Computed values

MS2 predicts that magnesium sulfide (space group #186) has a calculated band gap of 4.18 eV. LDA gives Ge4SSeTe2 (space group #12) (at 3 GPa) a calculated band gap of 0.00 eV. r2SCAN predicts that Al3V3N8 (space group #174) (on the lattice of Ga3V3N8) (remark: doubtful: the gap is so narrow that the bands may be crossed or inverted) has a calculated band gap of 0.11 eV. LDA predicts that ZrSi2O6 (space group #21) (at 4.5 GPa) has a calculated band gap of 4.84 eV. PBEsol gives Zr3Ge3N8 (space group P-6) a calculated band gap of 1.48 eV. HSE06@PBE predicts that Sn3GeSi2N8 (space group Imm2) has a calculated band gap of 2.05 eV. PBE predicts that TiSiO4 (space group P-3m1) (at 4 GPa) has a calculated band gap of 3.34 eV. GFN1-xTB (tight binding) gives W2Mo2SSe7 (space group #8) (-0.75% biaxial strain in the (100) plane) a calculated band gap of 1.18 eV. PBE0 gives ordered W0.5Mo0.5Se2 (space group #59) (-4.5% uniaxial strain along [001]) a calculated band gap of 2.04 eV. As measured, W0.5Mo0.5Se2 (monolayer, P63/mmc) has an optical gap of 1.65 eV (monolayer, 12 K, photoluminescence). PBE gives Cd3Zn3Se2Te4 (space group #156) (+3% uniaxial strain along [1-100]) a calculated band gap of 0.15 eV. GW (G₀W₀@PBE) gives vacancy-ordered double perovskite Rb2TiCl6 (space group Fm-3m) a calculated band gap of 4.80 eV. LDA (VWN) gives ordered Cd0.5Zn0.5Te (space group #140) a calculated band gap of 0.00 eV. HSE06 gives In2Ga2N3As (space group #6) (-0.75% uniaxial strain along [100]) (remark: doubtful: the step to a band edge, which was taken from another method's bands, may not hold here) a calculated band gap of 0.00 eV. PBE gives nickel gallate (space group #160) (+2.25% uniaxial strain along [0001], other dimensions held) a calculated band gap of 0.00 eV. In experiments on NiGa2O4 (alloy, Fd-3m), the band gap is 3.8 eV (film, spectroscopic ellipsometry). HSEsol gives cubic strontium titanate (space group #221) (+1% uniaxial strain along [110]) a calculated band gap of 3.22 eV. In experiments on unstrained SrTiO3 (Pm-3m), the band gap is 3.2 eV (bulk). PBE gives Ga3AlP3As (space group #8) (+0.8% biaxial strain in the (001) plane) a calculated band gap of 1.37 eV. SCAN gives ZrRuN2 (space group #166) a calculated band gap of 0.77 eV. r2SCAN predicts that NbMoSe2Te2 (space group #187) (at 4.5 GPa) has a calculated band gap of 0.00 eV. PBE predicts that W2MoS6 (space group #8) (remark: doubtful: the k-points may have missed a band edge, or a crossing of bands) has a calculated band gap of 0.87 eV. HSE06 predicts that PbZnSe2 (space group #187) has a calculated band gap of 0.47 eV. PBEsol gives gold(III) oxide (space group #43) (+1.6% uniaxial strain along [001]) a calculated band gap of 0.90 eV. PBE predicts that potassium tetrafluoroaluminate (space group #119) (+4.5% shear strain between [100] and [001]) has a calculated band gap of 6.44 eV. optB88-vdW gives ordered InAs0.75Sb0.25 (space group #8) (+1.6% uniaxial strain along [100]) a calculated band gap of 0.00 eV. LDA (VWN) predicts that TiWMoAl (space group #216) has a calculated band gap of 0.00 eV. HSE06@PBE predicts that Ga3Al3P4As2 (space group #25) (-1% uniaxial strain along [010]) has a calculated band gap of 2.02 eV. MS2 predicts that Rb2Zn3GeAs4 (space group #21) (+2% biaxial strain in the (001) plane, other dimensions held) has a calculated band gap of 0.00 eV. HSEsol predicts that a two-dimensional structure of tin monoxide (+4.8% uniaxial strain along a shortest lattice vector, other dimensions held) has a calculated band gap of 3.57 eV. PBEsol gives ordered Hf0.2Zr0.8O2 (space group #166) (at 20 GPa) a calculated band gap of 3.52 eV. HSE06 gives BaSrHf2O6 (space group #123) (-1% uniaxial strain along [010]) a calculated band gap of 5.15 eV. HSE06@PBE gives MgSn2O3 (space group #156) a calculated band gap of 1.21 eV. PBE gives rock-salt sodium bromide a calculated band gap of 4.22 eV. Measurements on it find a band gap of 7.5 eV (NaCl structure). PBE+D3(BJ) predicts that ordered Al0.625Ga0.375N (space group #81) (-3.6% biaxial strain in the (100) plane) has a calculated band gap of 3.18 eV.